Simulation summary

FeB (Cmcm) by DFT-r2SCAN → volume 8.1 Å³/atom; vs experimental value: FeB (Pnma): volume = 8.23 Å³/atom (300 K, diffraction)
K2CuHgF6 (I4/m) by DFT-r2SCAN → volume 15.4 Å³/atom
Ba2CuIO6 (I4/mmm) by DFT-r2SCAN → volume 13.9 Å³/atom
LaGaGe2O7 (P21/c) by DFT-r2SCAN → volume 12.8 Å³/atom
Ga$_{2}$RuMg$_{8}$ (C2/m) by DFT-r2SCAN → volume 19.4 Å³/atom
Mn$_{2}$CaB$_{6}$ (Immm) by DFT-r2SCAN → volume 9.2 Å³/atom
CoMo$_{3}$B$_{3}$ (Cmcm) by DFT-r2SCAN → volume 10.2 Å³/atom
LaSr$_{2}$F$_{7}$ (P3m1) by DFT-r2SCAN → volume 14.8 Å³/atom